Simulation summary

Crystal  Symmetry  Case  Functional  Volume [Å³/atom]  expt.
monoclinic HfZrS₂Se₂  No. 6  -  PBE+D3(BJ)  23.1  -
Ag  Fm-3m  -  EAM (force field)  17.1  volume 16.87 Å³/atom (diffraction)
cubic MoWO₆  No. 225  1 + 1 superlattice  GGA-PBE  14.0  -
monoclinic In₃Ga₃P₅As  No. 8  1 + 1 superlattice  GGA-PBE  24.3  -
trigonal Hg₂SSe  No. 156  -  Stillinger-Weber (force field)  26.6  -
rhombohedral Ca₂N  No. 166  -  optB88-vdW  23.5  volume 24.02 Å³/atom (298 K, diffraction)
monoclinic MgZnSi₂O₆  No. 10  2 + 2 superlattice  SevenNet-l3i5 (machine-learned potential)  9.8  -
monoclinic HfZr₂MoN₄  No. 8  -  optB88-vdW  11.9  -
orthorhombic Al₄PAs₂Sb  No. 38  -  GFN1-xTB (tight binding)  22.4  -
zinc-blende AlP  F-43m  -  MACE-MPA-0+D3(BJ) (machine-learned potential)  20.1  -
orthorhombic Mo₂Ni₂Cu₂AlIr  No. 47  1 + 1 superlattice  GGA-PBEsol  12.8  -
tetragonal GeSi₂  No. 141  -  rSCAN  20.9  -
tetragonal Bi₄O₄TeS  No. 129  2 + 2 superlattice  GGA-PBE  19.6  -
tetragonal CdHgO₂  No. 129  2 + 2 superlattice  PET-OMat-S (machine-learned potential)  14.4  CdHgO2 (C2/m): volume 15.04 Å³/atom (diffraction)
tetragonal NbSbTe₈  No. 89  1 + 1 superlattice  PET-OMat-S (machine-learned potential)  33.8  -
monoclinic RbLaHfZrO₆  No. 8  1 + 1 superlattice  GGA-PBE  14.5  -